DFT results

| Crystal | Symmetry | System | Method | Remark | Result | experiment |
|---|---|---|---|---|---|---|
| Sr2Mn3O5 | C2/m | - | PBE+U | - | largest spin moment on one atom 4.510 μB | - |
| V8RuSn4Si2 | I-42m | - | PBE | - | largest spin moment on one atom 0.000 μB | - |
| GdLaPd4 | F-43m | - | r²SCAN | - | largest spin moment on one atom 6.836 μB | - |
| trirutile Cr2TeO6 | - | under biaxial strain of -0.75% in the (001) plane | LDA+U | not the ground state | largest spin moment on one atom 2.812 μB | unstrained Cr2TeO6 (P42/mnm): ordered moment = 2.45 μB (for Cr, 4.2 K) |
| MgCoO2 | Pmc2_1 | under biaxial strain of -2.25% in the (001) plane | revPBE | - | largest spin moment on one atom 2.250 μB | - |
| CaCuV4O12 | P-1 | under biaxial strain of +0.75% in the (001) plane | PBE | - | largest spin moment on one atom 0.592 μB; energy relative to the unstrained cell 0.139 meV/atom; mean in-plane stress, positive in tension 0.528 GPa | - |
| cubic CuRh2O4 | - | -1.5% uniaxial strain parallel to [110] | AM05 | - | largest spin moment on one atom 0.140 μB | unstrained CuRh2O4 (tetragonally distorted spinel, I41/amd): ordered moment = 0.56 μB (powder, for Cu, 4 K, neutron scattering) |
| BaMn2As2 | I4/mmm | - | r²SCAN | - | largest spin moment on one atom 3.647 μB | ordered moment = 3.9 μB (ThCr2Si2 type, for Mn) |
| GeV2O4 | I2_12_12_1 | - | PBE+U | - | largest spin moment on one atom 2.670 μB | - |
| NbRuO4 | P2_1/c | external pressure of 4 GPa | PBE | - | largest spin moment on one atom 0.649 μB | - |
| Eu5Ni6Pb4Sn14 | F-43m | - | PBE+U | - | largest spin moment on one atom 6.730 μB | - |
| Li3CuF6 | P2_1/c | - | LDA+U | - | largest spin moment on one atom 1.135 μB | - |